Compound & Symmetry & System & lab value & Method & Remark & Result \\
\hline
tetragonal SnNi$_{5}$Sb & P4/mmm & - & - & vdW-DF-cx & - & DOS within ~0.2 eV of E$_{F}$ 0.555 states/eV per atom \\
rhombohedral CuRbCs$_{4}$Sb$_{2}$ & R$\bar{3}$m & -1% uniaxial strain along [1-100] & - & PBEsol & - & computed energy band gap 0.68 eV \\
InAl4AsPSb3 & P1 & P1 order with 80% unlike pairs & - & MS1 & doubtful & m$_{h}$* (harmonic average over directions) 0.232 mₑ \\
InAl5P5Sb & Cm & - & - & DD-r²SCANH & - & computed direct band gap 1.621 eV \\
rhombohedral moly disulfide & - & +4.5% shear strain between [11-20] and [0001] & - & rev-vdW-DF2 & - & computed energy band gap 0.84 eV \\
orthorhombic Al$_{2}$ZnCu$_{3}$ & Immm & - & - & PBEsol & - & heat of formation -0.17 eV per atom \\
tetragonal Ga$_{3}$InCo$_{4}$La$_{2}$ & P$\bar{4}$m2 & +1% uniaxial strain along [001] & - & TASK & - & DOS within ~0.2 eV of E$_{F}$ 0.560 states/eV per atom \\
tetragonal stannous telluride & I4/mmm & on the lattice of PbTe & SnTe (phase not stated): band gap = 0.3 eV (8e+20 carriers per cm³, 4.2 K, p-type, tunnelling) & r²SCAN+rVV10 & - & computed energy band gap 0.19 eV \\
orthorhombic Pd$_{2}$Fe$_{5}$Mn & Pmmm & - & - & PBEsol & - & cell volume per atom 12.6 Å³ per atom \\
hexagonal PdBaO$_{3}$ & P6$_{3}$/mmc & - & - & WC & - & lowest zone-centre optic mode frequency (negative when imaginary) -57.16 cm⁻¹ \\
rhombohedral AlGa$_{2}$B$_{2}$N$_{5}$ & R3m & at 3 GPa & - & LAK & - & m$_{h}$* (harmonic average over directions) 0.705 mₑ \\
cubic cesium hexafluorostannate(IV) & Fm$\bar{3}$m & - & - & PBEsol & - & static k value 6.7 \\
tetragonal Ga$_{3}$Ni$_{2}$Mn & P4/mmm & - & - & r²SCAN & not the ground state & net magnetization 0.00 μ_B/atom \\
tetragonal Rh$_{4}$AlHf$_{5}$ & P4/mmm & at 6 GPa & - & PBEsol & - & cell volume per atom 16.6 Å³ per atom \\
tetragonal MoFeS$_{4}$Cl & P4/nmm & - & - & rVV10 & - & polycrystalline shear modulus in the Voigt-Reuss-Hill approximation 8.27 GPa; aggregate Young's modulus Y (VRH) 22.39 GPa; largest atomic spin magnetic moment 2.844 μB; Hill-averaged Poisson ratio 0.353 \\
hexagonal CdZnCe & P6$_{3}$/mmc & - & - & r²SCAN & - & computed energy band gap 0.00 eV \\
orthorhombic Ag$_{5}$Ni & Cmmm & - & - & r²SCAN & - & crystallographic density D$_{x}$ 10.27 g/cm³; avg. NN distance r$_{NN}$ 2.779 Å; a-axis length 4.050 Å; unit-cell parameter b 11.97 Å; c-axis length 3.991 Å; ⟨d$_{NN}$⟩ (Ni site, 12-fold coordination) 2.808 Å \\
tetragonal NiPtCo$_{2}$Fe$_{6}$ & P4mm & - & - & EAM (force field) & doubtful: it relaxed to a cell whose proportions differ from the given one's by over 8% & lowest zone-centre optic mode frequency (negative when imaginary) 73.49 cm⁻¹ \\
orthorhombic cadmium tin diarsenide & Ama2 & +1.5% biaxial strain in the (001) plane & - & PET-MAD-S 1.6 (machine-learned potential) & - & strain energy 2.323 meV per atom; average in-plane stress (tensile positive) 0.881 GPa \\
X2-yttrium oxyorthosilicate & C2/c & -1% biaxial strain in the (001) plane & unstrained Y2SiO5 (C2/c): optical gap = 6.69 eV (8 K) & r²SCAN & - & computed direct band gap 5.504 eV \\
hexagonal VMgN$_{2}$ & P6$_{3}$/mmc & - & - & HSE06 & - & net magnetization 0.25 μ_B/atom \\
orthorhombic Zn$_{7}$S$_{3}$Se$_{4}$ & Imm2 & +0.5% biaxial strain in the (001) plane & - & r²SCAN & - & longest center-to-vertex distance in the Se coordination polyhedron 2.455 Å; out-of-plane strain normal to (001) -0.602 % \\
tetragonal PbGa$_{2}$PtSr & I4mm & at 10 GPa & - & HSE06 & - & DOS within ~0.2 eV of E$_{F}$ 0.285 states/eV per atom \\
tetragonal NiBa$_{2}$O$_{2}$F$_{2}$ & I4/mmm & - & - & SevenNet-l3i5 (machine-learned potential) & - & elastic stiffness coefficient c$_{44}$ 31.28 GPa; Hill-averaged Poisson ratio 0.295; longitudinal sound speed in the polycrystalline material 4.764 km s⁻¹; transverse wave speed c$_{T}$ in a polycrystalline solid 2.570 km s⁻¹; Debye characteristic temperature from elastic data 327.2 K \\